Simulation summary

compound  space group  case  method  remark  result  measured
C15 ZrZn2  Fd-3m  -  RPBE  -  mean atomic volume 17.3 A^3/atom  volume 16.86 Å³/atom (diffraction)
Zn2AsBr  R3m  -  optB88-vdW  -  mean atomic volume 26.2 A^3/atom  -
niobium phosphide  P-6m2, no. 187  -  LDA  -  DOS within ~0.2 eV of EF 0.264 states/eV per atom  -
SiGe7  P3m1  -  PBEsol  -  mass per unit volume 4.975 g/cm^3; mean NN distance 2.429 Å; a 3.979 Å; length of lattice vector c 13.06 Å; mean bond length between the Si site and its 4 nearest neighbours 2.416 Å  -
B2 nickel monoaluminide  -  +1.5% (111) biaxial strain  rSCAN  -  DOS within ~0.2 eV of EF 0.404 states/eV per atom; mean Fermi speed 7.235 10⁵ m/s; total energy per atom referenced to zero strain 6.474 meV/atom; avg. in-plane stress (+ = tension) 5.717 GPa  -
InVS2Se2  Cm, no. 8  -  PBE+D3(BJ)  -  mean atomic volume 21.8 A^3/atom  -
GaFeO3  R-3, no. 148  under uniaxial strain of -3% in the [1-100] direction  PBEsol  -  mean atomic volume 9.8 A^3/atom  -
marcasite FeS2  Pnnm  +1% biaxial strain in the (001) plane  GW (G0W0 from PBE)  -  computed Eg 0.70 eV  -
AuCuGa2O4  P-6m2, no. 187  at p = 6 GPa  PBEsol  -  mean atomic volume 11.1 A^3/atom  -
Mg4CuGaO6  P2/m  -  HSE03  -  computed Eg 1.85 eV  -
HfGeSi2O8  Imm2  -1% biaxial strain in the (001) plane  PBEsol  -  harmonic mean of the directional hole effective masses 1.520 m_e; total energy per atom referenced to zero strain 2.661 meV/atom; avg. in-plane stress (+ = tension) -4.247 GPa  -
ordered SnZr0.5Ti0.5O2S  I4mm, no. 107  -  r2SCAN  doubtful  electron effective mass m* 1.20 m_e  -
thortveitite-type indium germanate  C2/m, no. 12  -  PBEsol  -  computed smallest valence-to-conduction band gap at the same k-point 1.994 eV  band gap 4.43 eV
MgCdHgTe3  P3m1, no. 156  -  LDA  -  mean atomic volume 33.2 A^3/atom  -
GaAlAsSb  P3m1  on the lattice of GaAlPSb  GW (G0W0 from PBE)  -  computed smallest valence-to-conduction band gap at the same k-point 1.023 eV  -
lead sesquioxide  P2_1/c, no. 14  -  LAK  -  mean atomic volume 16.1 A^3/atom  volume 15.28 Å³/atom (diffraction)
VTaO4  P-4m2, no. 115  at p = 2.5 GPa  r2SCAN+rVV10  -  net spin moment 0.33 μB/atom  -
NaCl-type strontium telluride  -  -  PBEsol  -  electron effective mass m* 0.33 m_e  -
CsNiCl3-type cesium cadmium bromide  -  uniaxial [0001] strain of +1%, laterally clamped  r2SCAN  -  electron effective mass m* 0.33 m_e  -
A15 Mo3Ga  -  -  PBEsol  -  mean atomic volume 14.8 A^3/atom  volume 15.06 Å³/atom (40 K, diffraction)
LaTeCl  P4/nmm, no. 129  -  r2SCAN  without LO-TO splitting  highest phonon wavenumber at q = 0 (without LO–TO splitting) 236 cm⁻¹  -
VGa3  Pm-3n, no. 223  -  PBE  not the ground state  DOS within ~0.2 eV of EF 1.268 states/eV per atom; spin polarization P close to the Fermi level 34.08 %; maximum atom-resolved spin moment 1.256 Bohr magnetons  -
ordered NaBeAs0.5Sb0.5  P-6m2, no. 187  -  PBE+D3(BJ)  -  computed smallest valence-to-conduction band gap at the same k-point 1.157 eV  -
ordered Mg0.375Hg0.375Zn0.25S  C2/m, no. 12  -  PBE  -  mean atomic volume 21.5 A^3/atom  -